First-principles data

| Crystal | Symmetry | Functional | Remark | Maximum local moment m$_{max}$ [μ_B] | J$_{s}$ [T] | min(E$_{non}$-FM) − E$_{FM}$ [meV per magnetic atom] | experiment |
|---|---|---|---|---|---|---|---|
| CuV2O6 | P-1 | HSEsol | the magnetic order is undecided | 0.75 | 0.10 | 0.0 | ordered moment = 0.7 μB (triclinic, for Cu, 0 K, powder neutron diffraction with NMR extrapolation) |